DFT results

DFT-HSE06 predicts that HMnOCl [Cmc21] has a calculated widest gap near the Fermi level of 4.421 eV, a calculated gap between filled and empty levels of 4.421 eV and a largest spin moment on one atom of 4.445 μB.

DFT-HSE06 gives orthorhombic CaZrO3 [Pnma] a calculated widest gap near the Fermi level of 5.676 eV and a calculated gap between filled and empty levels of 5.676 eV.

DFT-PBEsol predicts that yttrium at the lanthanum position in LaScB2O6 [R-3] (1 in 4) has a calculated widest gap near the Fermi level of 4.669 eV and a calculated gap between filled and empty levels of 4.669 eV.

WC predicts that Ba2SnTe3 [P-3m1] has a calculated widest gap near the Fermi level of 1.307 eV and a calculated gap between filled and empty levels of 1.307 eV.

r2SCAN0 predicts that lead at the arsenic position in CsKAs2P [Fmmm] (1 in 12) has a calculated widest gap near the Fermi level of 1.069 eV, a calculated gap between filled and empty levels of 1.069 eV, a net spin moment of the cell of 1 μB and a largest spin moment on one atom of 0.145 μB.

HSE12s predicts that Ga3AlAs4 [R3m] has a calculated widest gap near the Fermi level of 1.645 eV and a calculated gap between filled and empty levels of 1.645 eV. In the lab, Ga0.75Al0.25As (alloy, F-43m) shows a band gap of 1.81 eV (film, 300 K, direct, reflectivity).

DFT-HSE06 gives titanium at the magnesium position in MgAl2O4 spinel [Fd-3m] (1 in 8) a calculated widest gap near the Fermi level of 5.172 eV, a calculated gap between filled and empty levels of 1.940 eV, a net spin moment of the cell of 2 μB and a largest spin moment on one atom of 1.438 μB.

DFT-HSE06 predicts that AgIn5Te8 [P-42m] has a calculated widest gap near the Fermi level of 1.121 eV and a calculated gap between filled and empty levels of 1.121 eV. When it is measured, the band gap is 1.11 eV (optical).

mBEEF gives layered hexagonal MgMoN2 a calculated widest gap near the Fermi level of 0.788 eV and a calculated gap between filled and empty levels of 0.788 eV.

DFT (LDA) gives bromine at the sulfur position (site 7 of 8) in MgZn3S4 [P3m1] (1 in 24) a calculated widest gap near the Fermi level of 1.938 eV and a calculated gap between filled and empty levels of 0.000 eV. In experiments on Zn0.75Mg0.25S (alloy, P63mc), the band gap is 3.95 eV (film, 300 K, optical transmission).

GW (G0W0@HSE06) predicts that a neutral native oxygen interstitial in Ba6HfO8 [Fm-3m] (30-atom cell) has a calculated widest gap near the Fermi level of 4.195 eV and a calculated gap between filled and empty levels of 4.195 eV.

M05-2X gives SrCa2WN4 [Pmn21] a calculated widest gap near the Fermi level of 6.128 eV and a calculated gap between filled and empty levels of 6.128 eV.